Computed values

Ti4GeC2P in P-6m2, neutral P-on-Ge antisite defect, 32-atom cell, from the pure elements; r²SCAN; E_f: -0.37 eV
Ga2TeSe in Pnma, two-dimensional crystal, 2 layers; LDA; harmonic average of the effective mass of holes over crystal directions: 1.671 m_0
Ba2LaRh in P4/nmm; GGA-PBEsol; lowest ω_opt(Γ) (< 0 if imaginary): 20.13 cm⁻¹
Ti2NbMoC4 in R-3m, (11-20) surface, 4.6 Å film; r²SCAN; electronic density of states near the Fermi level (within about 0.2 eV): 0.460 states/eV per atom
Hf3Zr3AuSb2 in P-62m, (10-10) surface, 13.3 Å film; PET-OMat-S (machine-learned potential); γ_surf: 1.51 J/m^2
Sn3Pb5S2Se4Te2 in I4/mmm; GGA-PBEsol; E_f: -0.43 eV per atom
HgZn7S8 in P3m1; revTPSS; calculated largest spacing between adjacent energy levels near the Fermi level: 1.109 eV; calculated energy separation between the highest filled and lowest empty states: 1.109 eV
Ca4YSe5 in I4/mmm, neutral missing Ca atom (site 1 of 2), 30-atom cell; r²SCAN; electronic density of states near the Fermi level (within about 0.4 eV): 0.084 states/eV per atom
Mg4AlTaO8 in F-43m; r2SCANh; calculated largest spacing between adjacent energy levels near the Fermi level: 5.830 eV; calculated energy separation between the highest filled and lowest empty states: 5.830 eV
Cd2Zn2S3Se in P3m1; Stillinger-Weber (force field); atomic volume: 23.0 Å³/atom
Ru3Ga in P63/mmc; HISS; highest Γ-point phonon frequency of the simulation cell: 265.7 cm⁻¹
Mg7InCu2Ga2 in I222, close pair; HSE; electronic density of states near the Fermi level (within about 0.4 eV): 0.318 states/eV per atom
C15 Laves phase TaV2, Sc substitutional on Ta, 1 in 8; optB88-vdW; electronic density of states near the Fermi level (within about 0.4 eV): 1.448 states/eV per atom
In2Au2Sn in P-3m1; r²SCAN; electronic density of states near the Fermi level (within about 0.4 eV): 0.411 states/eV per atom
In3PAs2 in Imm2, (1 0 0) face, 6.4 Å film; HSE; EA: 4.28 eV
ZrFeH in Pmma; SOGGA11; electronic density of states near the Fermi level (within about 0.4 eV): 0.611 states/eV per atom; spin polarization near the Fermi level: 14.48 %; highest spin moment of any atom: 1.133 μB
Mo in Im-3m, Sr substituting for Mo, 6.25% Sr; HSE; electronic density of states near the Fermi level (within about 0.4 eV): 0.503 states/eV per atom
CaLaCuTe3 in P21/m, (001) surface, 9.6 Å film; HSE; ⟨dNN⟩: 2.919 Å; slab thickness between the outermost nuclei: 7.024 Å; shortest nearest-neighbor distance: 2.681 Å
Fe2Ge8As3P5 in P1; r²SCAN; electron effective mass m*: 0.36 m_0
indium(I) selenide (In2Se) in Cmcm, (0 0 1) face, 9.0 Å film; r²SCAN; electronic density of states near the Fermi level (within about 0.2 eV): 0.336 states/eV per atom
CdZn4Se3Te2 in Imm2; PET-OMat-S (machine-learned potential) (remark: without LO-TO splitting); maximum zone-center phonon frequency (no LO-TO splitting): 211 cm⁻¹
Ag2HgSnSTe3 in Cm, Pb substituting for Sn, 1 in 4; r²SCAN; a-axis lattice constant: 8.840 Å; lattice parameter b: 9.038 Å; c lattice constant: 7.689 Å; average bond length at the dopant site (4 nearest neighbors): 2.819 Å; ΔV_atom/V_atom: 0.664 %
NaSrBi in P-62m, (10-10) face, 14.4 Å film; TASK; ionization energy: 2.71 eV
LaVO4 in I41/a, (001) surface, 8.9 Å film; HSE; calculated energy band gap: 4.57 eV [experimental value: bulk LaVO4 (monoclinic monazite, P21/c): band gap = 3.4 eV (powder, 300 K, diffuse reflectance)]